First-principles data

V2CrAlO6 [#146] / r²SCAN+U (remark: without LO-TO splitting) / highest zone-center phonon frequency: 702 cm-1
BaSeS2 [#113] / r²SCAN and r²SCAN+rVV10 / static dielectric constant: 12.1
TeSO5 [#2], electrons in the conduction band / HSE06 with spin–orbit coupling (remark: The electrons are so heavy that they may hop rather than move in bands, which the calculation assumes) / Seebeck coefficient at 300 K (doping 1e+18 per cm³): -683 μV/K / Seebeck coefficient at 300 K (doping 1e+19 per cm³): -485 μV/K / Seebeck coefficient at 300 K (doping 1e+20 per cm³): -285 μV/K / Seebeck coefficient at 300 K (doping 1e+21 per cm³): -82 μV/K
CoCs2S2 [#72] / r²SCAN+rVV10 / isochoric specific heat at 298 K: 0.305 J/(g K)
PZT 50/50 [#8], holes in the valence band / r²SCAN with spin–orbit coupling / Seebeck coefficient at 300 K (doping 1e+18 per cm³): 450 μV/K / Seebeck coefficient at 300 K (doping 1e+19 per cm³): 256 μV/K / Seebeck coefficient at 300 K (doping 1e+20 per cm³): 97 μV/K / Seebeck coefficient at 300 K (doping 1e+21 per cm³): 61 μV/K
strontium nickel tungstate [#12] / r²SCAN+U (remark: has imaginary modes; without LO-TO splitting) / highest zone-center phonon frequency: 853 cm-1; vs observed: Sr2NiWO6 (I4/m): highest zone-centre phonon = 850 cm⁻¹ (powder, Raman)
double perovskite CaSr2TeO6 / DFT (r2SCAN) / electronic permittivity: 3.44 / ionic permittivity: 9.58 / refractive index: 1.85 / birefringence: 0.010 / reflectance below the gap: 0.089 / electronic polarisability: 14.9 Å³ per formula unit
Bi3NbO7 [P-1], electrons / r²SCAN with spin–orbit coupling / Seebeck coefficient at 900 K (doping 1e+18 per cm³): -754 μV/K / Seebeck coefficient at 900 K (doping 1e+19 per cm³): -555 μV/K / Seebeck coefficient at 900 K (doping 1e+20 per cm³): -356 μV/K / Seebeck coefficient at 900 K (doping 1e+21 per cm³): -154 μV/K
Bi3Sr [#221] / r²SCAN+rVV10 / highest phonon frequency: 120 cm-1 / mean phonon frequency: 63 cm-1 / Debye temperature of the mean phonon frequency: 121 K / widest phonon gap: 11 cm-1 / zero point energy: 11.8 meV/atom / isochoric specific heat at 298 K: 0.138 J/(g K)
CaCuO2 [Cmmm] / DFT (r2SCAN) / mean on site force constant (Ca): 116 N/m / mean on site force constant (Cu): 238 N/m / mean on site force constant (O): 152 N/m
PdAl [P213], at 600 K / DFT (r2SCAN) / cubic forces at classical thermal displacements percent of harmonic: 24 / four phonon percent of heat carrying phonons scattering: 9 / tunnelling percent of conductivity: 4
Rb3As [P63/mmc], holes / HSE06 with spin–orbit coupling / Seebeck coefficient at 900 K (doping 1e+18 per cm³): -192 μV/K / Seebeck coefficient at 900 K (doping 1e+19 per cm³): -189 μV/K / Seebeck coefficient at 900 K (doping 1e+20 per cm³): 165 μV/K / Seebeck coefficient at 900 K (doping 1e+21 per cm³): 214 μV/K
Mo2Y5O12 [#31] / r²SCAN+U and HSE06 / largest shear thickness coupling k2: 0.2 % / largest clamped film e31f: 0.24 C/m² / largest harvesting figure: 0.36 GPa
RbK2Mn2F7 [I4/mmm] / r²SCAN+U / volume: 16.0 Å³/atom
TbSF [#129], electrons in the conduction band / r²SCAN with spin–orbit coupling / Seebeck coefficient at 300 K (doping 1e+18 per cm³): -386 μV/K / Seebeck coefficient at 300 K (doping 1e+19 per cm³): -197 μV/K / Seebeck coefficient at 300 K (doping 1e+20 per cm³): -60 μV/K
AgZnInSe3 [Cm] / r²SCAN+rVV10 / energy above hull: 18 meV/atom / cohesive energy: 3.19 eV/atom / density: 5.64 g/cm³
ordered Mg0.125Zn0.875O [#156] / DFT (r2SCAN) (remark: signs depend on the cell's orientation) / piezoelectric stress coefficient (e15): -0.49 C/m² / piezoelectric stress coefficient (e22): 0.01 C/m² / piezoelectric stress coefficient (e31): -0.64 C/m² / piezoelectric stress coefficient (e33): 1.31 C/m²
Bi2Te2S [#11], holes in the valence band / r²SCAN with spin–orbit coupling (remark: The undoped crystal's own electrons and holes change the coefficient by 10 μV/K or more up to 10¹⁹ per cm³ at 300 K, up to 10²⁰ at 600 K and up to 10²¹ at 900 K, and the second set's often at heavier doping and lower temperature too. Those values, of which some even have their sign reversed, hang on the gap, and on giving electrons and holes the same relaxation time. r2SCAN usually makes a gap too narrow. HSE06 gives these bands a gap of 0.18 eV) / highest power factor over relaxation time (300 K): 17 ×10¹⁰ W/(m K² s) / highest power factor over relaxation time (600 K): 24 ×10¹⁰ W/(m K² s) / highest power factor over relaxation time (900 K): 25 ×10¹⁰ W/(m K² s)
SmCrS3 [Pnma] / DFT (r2SCAN) / vibrational free energy (50 K): 41 meV/atom / vibrational free energy (100 K): 38 meV/atom / vibrational free energy (200 K): 24 meV/atom / vibrational free energy (298 K): 1 meV/atom / vibrational free energy (600 K): -113 meV/atom / vibrational free energy (1000 K): -323 meV/atom
silver hexafluoroarsenate(V) [#148] / DFT (r2SCAN) / mean phonon frequency (Ag): 70 cm-1 / mean phonon frequency (As): 345 cm-1 / mean phonon frequency (F): 341 cm-1
farringtonite-type cobalt orthophosphate / r²SCAN+U / mean on site force constant (Co): 190 N/m / mean on site force constant (P): 995 N/m / mean on site force constant (O): 344 N/m
patrónite (vanadium tetrasulfide), at 300 K / r²SCAN+rVV10 / frequency below which heat is carried (50%): 60 cm-1 / frequency below which heat is carried (90%): 138 cm-1
Ba7Ti(BO3)6 [R-3] / DFT (r2SCAN) / static dielectric constant: 13.8
Sr3BN3 [#123], at 300 K / DFT (r2SCAN) / lattice thermal conductivity within one 100 nm grain (a): 4.2 W/(m K) / lattice thermal conductivity within one 100 nm grain (b): 4.2 W/(m K) / lattice thermal conductivity within one 100 nm grain (c): 2.6 W/(m K)
brownmillerite dicalcium aluminate / DFT (r2SCAN) / largest shear thickness coupling k2: 2.0 % / largest clamped film e31f: 0.71 C/m² / largest harvesting figure: 3.9 GPa
GaZn2PN4 [#82] / DFT (r2SCAN) / elastic constant (C11): 298 GPa / elastic constant (C12): 141 GPa / elastic constant (C13): 160 GPa / elastic constant (C33): 285 GPa / elastic constant (C44): 155 GPa / elastic constant (C66): 138 GPa
SnS2 [R-3m] / r²SCAN+rVV10 / highest mode slope: 3.9 cm-1/GPa / highest mode Gruneisen parameter: 0.27 / least Gruneisen parameter of modes from 50 cm-1: 0.09 / bulk modulus: 25 GPa; vs observed: SnS2 (berndtite, P-3m1): bulk modulus = 29 GPa (single crystal, isothermal, linear P-V fit to 5 GPa, static compression)
KN3H8 [#20], holes in the valence band / HSE06 with spin–orbit coupling / highest power factor over relaxation time (300 K): 14 ×10¹⁰ W/(m K² s) / highest power factor over relaxation time (600 K): 16 ×10¹⁰ W/(m K² s) / highest power factor over relaxation time (900 K): 15 ×10¹⁰ W/(m K² s)
double perovskite ZrMgLa2O6 / DFT (r2SCAN) / mean longitudinal polar phonon: 66 meV
CsNa3Li12Ge4O16 [I4/m], holes / HSE06 with spin–orbit coupling / Seebeck coefficient at 300 K (doping 1e+18 per cm³): 686 μV/K / Seebeck coefficient at 300 K (doping 1e+19 per cm³): 488 μV/K / Seebeck coefficient at 300 K (doping 1e+20 per cm³): 292 μV/K / Seebeck coefficient at 300 K (doping 1e+21 per cm³): 109 μV/K
Ba2SiS4 [P21/m] / r²SCAN+rVV10 / isochoric specific heat at 298 K: 0.361 J/(g K)
aluminum monotelluride [#160] / r²SCAN+rVV10 and r²SCAN / largest longitudinal e: 0.10 C/m² / largest longitudinal d: 1.8 pC/N / largest shear d: 3.6 pC/N / size of hydrostatic d: 0.8 pC/N / largest longitudinal g: 21.7 mV m/N / largest thickness coupling k2: 0.2 %